DFT results

Crystal  Space group  Case  Functional  Remark  Result  observed
tetragonal BaSrCl4  P4/mmm  (110) biaxial strain, ε∥ = +2.4%, ε⊥ = 0  r²SCAN  -  hole mass (harmonic mean over directions) 1.190 m_e; energy relative to the unstrained cell 8.108 meV/atom; mean in-plane stress, positive in tension 1.822 GPa  -
CdMg2ZnTe4  Pmm2  -  AM05  -  hole mass (harmonic mean over directions) 0.330 m_e  -
Si2H2Cl4  P21/c  -  DFT-LDA  doubtful  hole mass (harmonic mean over directions) 5.922 m_e  -
monoclinic InNbO4  P2/c  +0.5% uniaxial strain parallel to [010]  GGA-PBEsol  doubtful  hole mass (harmonic mean over directions) 1.961 m_e  -
cubic Li2MoSe4  Fd-3m  -  vdW-DF-C09  -  hole mass (harmonic mean over directions) 0.371 m_e; shear modulus (Hill average) 15.39 GPa; Young's modulus (Hill average) 39.48 GPa; elastic constant C11 56.08 GPa; elastic constant C12 17.39 GPa  -
triclinic C16H48Ge4Tl2P2  P-1  -  r2SCAN+rVV10  doubtful  hole mass (harmonic mean over directions) 8.585 m_e  -
hexagonal Te2Se  P6_3mc  -1.5% uniaxial strain parallel to [0001]  DFT-LDA  -  hole mass (harmonic mean over directions) 0.271 m_e  -
orthorhombic Mg4SSe2Te  C222  +1.6% [001] uniaxial strain, lateral dimensions fixed  GGA-PBEsol  -  hole mass (harmonic mean over directions) 1.354 m_e; energy relative to the unstrained cell 1.168 meV/atom; uniaxial stress, positive in tension 0.907 GPa  -
monoclinic AuInGeSe2S2  C2  +0.8% uniaxial strain parallel to [100]  GGA-PBEsol  doubtful  hole mass (harmonic mean over directions) 0.204 m_e  -
tetragonal CdZn4Se5  I-4m2  -  r²SCAN  -  hole mass (harmonic mean over directions) 0.287 m_e  -
C2N2Se3  Pnma  at 2 GPa  DFT-LDA  doubtful  hole mass (harmonic mean over directions) 0.844 m_e  -
rhombohedral B5P2AsSb2  R3m  R3m-ordered, unlike-pair fraction 12%  mTASK  -  hole mass (harmonic mean over directions) 0.214 m_e  -
monoclinic Na2LaInSe4  P2/m  -  r²SCAN  -  hole mass (harmonic mean over directions) 0.486 m_e  -
tetragonal Cs2SnBr4I2  I4/mmm  -  BLYP  doubtful  hole mass (harmonic mean over directions) 1.377 m_e  -
monoclinic Ga2AlP3  Cm  biaxial ε∥ = +2%, (010) plane  r²SCAN  -  hole mass (harmonic mean over directions) 0.315 m_e; energy relative to the unstrained cell 9.450 meV/atom; mean in-plane stress, positive in tension 3.741 GPa  -
monoclinic Ga2S3  Cm  +1.6% [001] uniaxial strain, lateral dimensions fixed  GGA-PBEsol  doubtful  hole mass (harmonic mean over directions) 1.052 m_e  -
tetragonal RbCl2  I4/mmm  (110) biaxial strain, ε∥ = +3%, ε⊥ = 0  GGA-PBEsol  doubtful: two programs disagree under PBEsol  hole mass (harmonic mean over directions) 2.312 m_e  -
monoclinic HfZrSn2S8  C2/m  -  r²SCAN  -  hole mass (harmonic mean over directions) 0.734 m_e  -
tetragonal Mg2Hg3Te5  I-4m2  -  TASK  -  hole mass (harmonic mean over directions) 0.251 m_e  -
C6H10N2O4  Ibam  -  rVV10  -  hole mass (harmonic mean over directions) 3.829 m_e  -
Cs2GeClBr3  Immm  -  SCAN  -  hole mass (harmonic mean over directions) 0.212 m_e  -
monoclinic Sr3CaCd4O8  Pm  -  GGA-PBEsol  -  hole mass (harmonic mean over directions) 1.375 m_e  -
2H-CuAlO2  P63/mmc  -  mTASK  doubtful  hole mass (harmonic mean over directions) 4.750 m_e  CuAlO2 (delafossite 3R, R-3m): hole mass 0.9 m_e (single crystal, in the basal plane, 300 K, ARPES)
rhombohedral BiFeO3  R3c  -  r²SCAN  doubtful  hole mass (harmonic mean over directions) 1.559 m_e  -
rhombohedral IrAlF6  R-3  -  HSE  doubtful  hole mass (harmonic mean over directions) 6.492 m_e  -
orthorhombic CH4N2Te  P2_12_12  -  r2SCAN+D3(BJ)  -  hole mass (harmonic mean over directions) 0.916 m_e  -
orthorhombic Ca2MnO3  Immm  +3.6% [010] uniaxial strain, lateral dimensions fixed  r²SCAN  doubtful  hole mass (harmonic mean over directions) 5.189 m_e  -
CBrN  P4/nmm  -  rVV10  doubtful  hole mass (harmonic mean over directions) 1.863 m_e  -
triclinic C10H10Br2N2  P-1  pressure: 2 GPa  DFT-LDA  -  hole mass (harmonic mean over directions) 2.433 m_e  -
orthorhombic SrB2O4  Cccm  with the lattice vectors of CaB2O4  SCAN  -  hole mass (harmonic mean over directions) 1.374 m_e; median energy of the optical transitions 14.82 eV  -
orthorhombic ScAl2GaN4  Cmmm  -  revTPSS  -  hole mass (harmonic mean over directions) 0.585 m_e  -
tetragonal C4H12Cl2CoN20  P4nc  pressure: 16 GPa  r²SCAN  doubtful  hole mass (harmonic mean over directions) 1.006 m_e  -